Calculated properties

At the r2SCAN+D3(BJ) level, CdAs$_2$ (#98) (biaxial ε$_∥$ = +2%, (110) plane) shows a median energy of the optical transitions of 3.247 eV.
According to DFT (PBEsol), Lu$_6$Ga$_2$N (#225) has a calculated band gap of 0.00 eV.
According to DFT-LDA, tetragonal Ga2Pd2U (I4/mmm) has a density of states within about 0.4 eV of the Fermi level of 1.748 states/eV per atom and a largest spin moment on one atom of 2.111 μB.
According to hybrid DFT (HSE06), InGa4P4Sb (Imm2) (+1% biaxial strain in the (001) plane) (remark: doubtful: the cell may not be fully relaxed) has a strain normal to the (001) plane of -1.071 %.
According to r2SCAN+rVV10, C12H4I4Se2S4 (P-1) (at 6 GPa) has a lattice constant a of 6.714 Å, a lattice constant b of 7.862 Å, a lattice constant c of 8.372 Å, a density of 4.148 g/cm³, a mean distance to the nearest neighbour of 1.486 Å and a shortest distance from S to its first shell of neighbours of 1.703 Å.
At the DFT (PBEsol) level, NbAg4 (C2/m) shows a volume of 16.7 Å³ per atom.
According to SG4, Yb$_2$O$_2$S (#164) (remark: doubtful) has a mean electron effective mass of 0.47 electron masses.
According to DFT (PBEsol), Li$_3$UO$_4$ (#139) has a formation energy of -2.64 eV per atom.
At the hybrid DFT (HSE06) level, TaIr$_7$ (#225) shows a density of states within about 0.2 eV of the Fermi level of 0.426 states/eV per atom.
According to DFT (r2SCAN), Ba$_2$Mn$_2$Rh$_2$As$_3$P (#5) (at 3 gigapascals) has a calculated band gap of 0.00 eV.
According to AM05, La$_5$Ag$_4$Si (#123) has a density of states within about 0.2 eV of the Fermi level of 1.052 states/eV per atom.
At the DFT-LDA level, Mg$_2$CoCuO$_6$ (#146) (remark: doubtful: it includes the strain energy of another functional's geometry) shows a formation energy of -1.74 eV per atom.
At the MS0 level, Nb$_2$Mn$_2$FeAl (#63) (remark: doubtful: it includes the strain energy of another functional's geometry) shows a formation energy of -0.21 eV per atom.
According to DFT (r2SCAN), LaRh$_2$Ga$_2$ (#129) has a volume of 18.8 Å³ per atom.
According to rVV10, Ga5B3N7P (P3m1) has a density of states within about 0.4 eV of the Fermi level of 0.123 states/eV per atom.
According to HSE06+D3, C12H12N2S2 (P-1) (at 3 GPa) has a calculated band gap of 3.17 eV.
According to PBE0@PBE, CsAu (#221) has a calculated band gap of 1.65 eV. Experiment gives it a band gap of 2.5 eV.
At the hybrid DFT (HSE06) level, LaCoH$_5$ (#71) (at 8 gigapascals) shows a calculated band gap of 0.00 eV.
According to DFT (r2SCAN), Ti$_8$CoZn$_3$ (#123) (+1.5% [110]/[001] shear strain) has a mean distance to the nearest neighbour of 2.690 Å, a shortest distance from Zn to its first shell of neighbours of 2.729 Å and a longest distance from Zn to its first shell of neighbours of 3.000 Å.
At the hybrid DFT (HSE06) level, NiAu$_5$In$_4$ (#12) shows a volume of 20.5 Å³ per atom.
At the rev-vdW-DF2 level, Ta$_2$Re$_2$S$_5$Te$_3$ (#156) shows a density of states within about 0.4 eV of the Fermi level of 0.706 states/eV per atom.
According to DFT (PBEsol), InCrFBrCl (Pmm2) (spins ferromagnetic) has a net magnetic moment of 0.80 μB per atom.
According to r2SCAN+rVV10, Ge$_4$SiC$_5$ (#160) has a lattice constant a of 3.024 Å, a lattice constant c of 47.54 Å, a density of 5.010 g/cm³, a mean distance to the nearest neighbour of 1.883 Å, a shortest distance from Si to its first shell of neighbours of 2.451 Å and a longest distance from Si to its first shell of neighbours of 2.451 Å.
At the hybrid DFT (HSE06) level, Pb$_6$S$_5$Se (#12) (-0.8% [100] uniaxial strain) shows a calculated band gap of 0.79 eV.
At the RPA@PBEsol level, Ru$_3$Ge (#225) (remark: doubtful: it includes the strain energy of another functional's geometry) shows a formation energy of 0.16 eV per atom.
At the r2SCAN+rVV10 level, Ni$_5$GaSe$_2$ (#139) (biaxially strained by -3% in the (001) plane, cell otherwise fixed) shows a density of states within about 0.2 eV of the Fermi level of 0.460 states/eV per atom, an energy relative to the unstrained cell of 20.68 meV/atom and a mean in-plane stress, positive in tension of -8.455 GPa.
At the DFT (r2SCAN) level, RbCaSbCl6 (P312) shows a bulk modulus of 14 GPa.
At the rev-vdW-DF2 level, As2SO2 (P1) (P1 order with 44% unlike pairs) shows a volume of 19.6 Å³ per atom.
At the DFT (PBEsol) level, NbCo$_3$ (#225) (cell parameters taken from NbCu$_3$) shows a largest spin moment on one atom of 1.600 μB.
At the DFT (r2SCAN) level, Na$_3$Ag$_3$As$_2$ (#166) shows a mean electron effective mass of 0.20 electron masses.
At the DFT-LDA level, Pb$_2$CaNSb (#123) shows a volume of 23.1 Å³ per atom.
At the DFT (PBEsol) level, Nb2RhCo3 (R-3m) shows a volume of 13.0 Å³ per atom.